compound	symmetry	case	method	remark	result	lab value
CdGePAs	R3m, #160	-	PBEsol	-	DOS near EF (about ±0.4 eV) 0.363 states/eV per atom	-
ordered TlGaSe0.5Te0.5S	Pma2, #28	-	PET-OMAD-S (machine-learned potential)	-	mean atomic volume 25.5 Å3/atom	-
TaWMoAsP2	Cm	-	PBE	-	DOS near EF (about ±0.4 eV) 0.431 states/eV per atom; energy of mixing ΔE_mix (reference states: TaWMoP3 and TaWMoAs3, both in space group Amm2) 20.56 meV/atom	-
shandite-type Ni3Sn2S2	-	neutral Sn-on-S antisite defect (SnS), periodic cell with 28 atoms	PBE	-	average outward breathing displacement of the defect's nearest neighbours 0.094 Å; maximum host-atom displacement 0.259 Å	-
Lu3ScGa2Al2O12	R3	-	r2SCAN	-	hole effective mass mh* harmonically averaged over directions 2.679 m₀	-
In4Al2P3Sb3	P3m1, #156	neutral Sb vacancy (VSb) (next to 3 Al and 1 In), periodic cell with 36 atoms	vdW-DF-C09	doubtful: the moment doesn't fit the electron count, so bands are partly filled on this k-mesh	total spin moment ms of the cell 0.549 μ_B; largest atomic spin magnetic moment 0.091 μ_B	-
beta-silicon nitride	-	-	PBE	-	computed minimum direct band gap 4.455 eV	Si3N4 (cubic spinel, Fd-3m): band gap = 4.8 eV (powder, soft X-ray absorption and emission spectroscopy)
Bi3SbSe2Te4	Cm, #8	atomically thin sheet, 2 layers thick	PBE+D3(BJ)	doubtful	ionization energy 5.52 eV	-
BiSbSeTe2	-	atomically thin sheet	r2SCAN+rVV10	-	electron affinity 4.50 eV	-
CdMg2ZnS3Se	Cm	-	PBEsol	-	CBM effective mass 0.19 m₀	-
ordered Ga0.8Al0.2Sb0.2As0.8	Cm, #8	-	PBE	-	ΔEf -0.32 eV per atom	-
zinc germanium nitride	R3m, #160	neutral Ge vacancy (VGe), -0.8% biaxial epitaxial strain on (0001) (ordered-phase indexing), 28-atom simulation cell	PBEsol	doubtful: the moment doesn't fit the electron count, so bands are partly filled on this k-mesh	total spin moment ms of the cell 1.778 μ_B; largest atomic spin magnetic moment 0.383 μ_B	-